Calculated properties

## cubic gallium(III) phosphide
GW (G0W0@PBE) results
computed band gap: 1.98 eV
expt.: band gap 2.25 eV (zincblende, indirect)

## ordered Hf$_{0.5}$Zr$_{0.5}$SeTe (No. 10), substitutional S on the Te site (S$_{Te}$), site fraction 1/8
rVV10 results
energy of substitution: -1.32 eV

## L10 iron platinum (No. 123), (110)-oriented surface, film thickness 11.4 Å
DFT-PBEsol results
density of electronic states g(E) within roughly 0.2 eV on either side of the Fermi level: 0.889 states/eV per atom
largest local spin magnetic moment μ$_{spin}$: 3.055 Bohr magnetons

## indium pyrosilicate (No. 12)
PBEsol+D3(BJ) results
formation enthalpy: -2.39 eV/atom

## PbSiCS (No. 160), 2D slab, layer number N = 1
HSEsol results
computed direct band gap: 1.159 eV

## HfZr2CN2 (Imm2), (010) surface, 9.2 Å film
DFT-PBE results
electron work function: 2.49 eV

## C (Fd-3m)
revPBE results
V/N: 5.7 A^3/atom
expt.: volume 5.67 Å³/atom (293 K, diffraction)

## CsRbGeF$_{6}$ (No. 216)
DFT-PBE results
unit-cell edge length a: 9.008 Å
mass per unit volume: 3.680 g/cm3
average nearest-neighbor distance: 2.142 Å
minimum atomic pair distance r$_{min}$: 1.837 Å